First-principles data

Within DFT (r2SCAN), the cesium manganese fluoride CsMnF4 in P4/n, no. 85 is found to have a largest local magnetic moment (spin contribution) of 3.434 Bohr magnetons. Experiment gives it an ordered moment of 4 μB (for Mn, 2.2 K, neutron powder diffraction).
Within r2SCAN+rVV10, the (001) facet of nickel platinum fluoride Ni2PtF8 in C2/m, no. 12 (8.3 Å thick film) (remark: not the ground state) is found to have a largest local magnetic moment (spin contribution) of 1.726 Bohr magnetons.
Within DFT (r2SCAN), an ultrathin sheet of manganese platinum oxide MnPt3O8 is found to have a largest local magnetic moment (spin contribution) of 2.779 Bohr magnetons.
A niobium dopant on a silicon site (NbSi) in cubic perovskite strontium metasilicate (1 out of 8) was studied in DFT (r2SCAN) (remark: doubtful), where its largest local magnetic moment (spin contribution) equals 0.558 Bohr magnetons.
Within HSE03, a chromium dopant on a tantalum site (CrTa) (site 1 of 2) in 6R-tantalum(IV) selenide (1 out of 8) is found to have a largest local magnetic moment (spin contribution) of 3.044 Bohr magnetons.
Within DFT (r2SCAN), the calcium scandium nickel oxide CaSc4NiO8 in R3m, no. 160 is found to have a largest local magnetic moment (spin contribution) of 1.667 Bohr magnetons.
A zirconium dopant on a calcium site (ZrCa) in Sr-Ca compound Sr5Ca in Pmmn, no. 59 (1 out of 4) was studied in hybrid DFT (HSE06), where its largest local magnetic moment (spin contribution) equals 1.446 Bohr magnetons.
Within DFT-PBEsol, La4MnOS6 in P63mc, no. 186 (remark: not the ground state) is found to have a largest local magnetic moment (spin contribution) of 4.130 Bohr magnetons.
SbFeO2F2 in C2/c, no. 15 was studied in vdW-DF2, where its largest local magnetic moment (spin contribution) equals 3.916 Bohr magnetons.
The (110) surface of CuMoO4 in Cmcm (9.6 Å film) was studied in HISS (remark: doubtful: the cells may be in different spin or electronic states, so their differences needn't come from the stated change), where its largest local magnetic moment (spin contribution) equals 0.742 Bohr magnetons.
LiFeSi2O6 pyroxene in C2/c, no. 15 was studied in DFT (r2SCAN) (remark: not the ground state), where its largest local magnetic moment (spin contribution) equals 4.051 Bohr magnetons.
RbFeS2O8 in P-3, no. 147 was studied in DFT (r2SCAN) (remark: not the ground state), where its largest local magnetic moment (spin contribution) equals 4.121 Bohr magnetons.
TaMnPt2 in P4/mmm was studied in TM, where its largest local magnetic moment (spin contribution) equals 2.621 Bohr magnetons.
hexagonal Gd2O3 in P-3m1 was studied in DFT-PBEsol, where its largest local magnetic moment (spin contribution) equals 6.778 Bohr magnetons.
the erbium zirconium oxide Er2Zr2O7 in C2/m, no. 12 was studied in DFT (r2SCAN), where its largest local magnetic moment (spin contribution) equals 2.916 Bohr magnetons.
Se substituting for Sb in BaMg2Sb2 in C2/c (1 in 16) was studied in GAM, where its largest local magnetic moment (spin contribution) equals 0.018 Bohr magnetons.
The (100) facet of indium manganese fluoride InMnF3 in Ama2, no. 40 (8.1 Å thick film) was studied in DFT-PBEsol (remark: not the ground state), where its largest local magnetic moment (spin contribution) equals 4.186 Bohr magnetons.
Within DFT (r2SCAN), a silver dopant on a copper site (AgCu) in H6Cu3ZnO6Cl2 in P-3m1, no. 164 (1 out of 6) is found to have a largest local magnetic moment (spin contribution) of 0.706 Bohr magnetons.
Within DD-r2SCANH, a nitrogen dopant on an oxygen site (NO) (site 5 of 5) in cesium bismuth oxide Cs2Bi2O5 in P1, no. 1 (x_N = 5%) is found to have a largest local magnetic moment (spin contribution) of 0.449 Bohr magnetons.
Within hybrid DFT (HSE06), the (110) facet of iron tetranitride in P-1, no. 2 (7.1 Å thick film) is found to have a largest local magnetic moment (spin contribution) of 3.002 Bohr magnetons.
Within DFT (r2SCAN), a europium dopant on a barium site (EuBa) (site 2 of 3) in Ba-Ga compound Ba5Ga in P4/mmm, no. 123 (1 out of 20) is found to have a largest local magnetic moment (spin contribution) of 7.019 Bohr magnetons.
Hf2Zr3CrN6 in P-3m1 was studied in HSE12s, where its largest local magnetic moment (spin contribution) equals 2.478 Bohr magnetons.
Within PBEsol+SOC, europous chloride in Pnma, no. 62 is found to have a largest local magnetic moment (spin contribution) of 6.648 Bohr magnetons and a maximum magnitude of the site-projected orbital moment of 0.035 Bohr magnetons.
The (010) facet of scandium vanadium oxide Sc2V2O7 in C2/m, no. 12 (13.3 Å thick film) was studied in DFT-PBEsol, where its largest local magnetic moment (spin contribution) equals 0.775 Bohr magnetons.